[r2SCAN] ZrTiZn4 (space group Pmmm): lattice constant a = 3.035 Å, lattice constant b = 4.265 Å, lattice constant c = 7.409 Å, density = 6.937 g/cm³, mean distance to the nearest neighbour = 2.575 Å
[SevenNet-l3i5 (machine-learned potential)] YNiAuZn (space group R3m): lowest optical phonon at the zone centre (negative if imaginary) = 94.82 cm⁻¹
[HSE06] PdAl2 (space group Fm-3m), +6.75% shear deformation between [110] and [001] (remark: without LO-TO splitting): top optical phonon = 283 cm-1
[TASK] TiMoSi2C4 (space group P3m1), under an applied pressure of 4 GPa: density of states within about 0.2 eV of the Fermi level = 0.184 states/eV per atom
[PET-OMat-S (machine-learned potential)] Ba2MgCdAu4Zn4 (space group C2/m) (remark: without LO-TO splitting): top optical phonon = 202 cm-1
[HISS] NaSr2InI6 (space group R3): calculated band gap = 4.10 eV
[HSE06] Ag5In (space group P-62m): volume = 18.3 Å³/atom
[HSE06] Ga3AlN4 (space group P3m1), -2.4% biaxial strain in the (0001) plane: calculated smallest direct gap = 3.735 eV; vs measured: Ga3AlN4 (alloy, P63mc): band gap 3.95 eV (film, 106 nm, 300 K, spectroscopic ellipsometry)
[PBEsol] Be2Mg2SeTe3 (space group P-4m2), using the Be2Mg2STe3 cell parameters (remark: without LO-TO splitting): top optical phonon = 498 cm-1
[PBEsol] K2MgCdAs2 (space group P-4m2): volume = 26.5 Å³/atom
[PBEsol+D3(BJ)] Sb2Se2Te (space group R-3m): lowest optical phonon at the zone centre (negative if imaginary) = 62.78 cm⁻¹
[r2SCAN] NiZrO3 (space group R-3), (10-10) plane strained biaxially by +1%: calculated band gap = 2.66 eV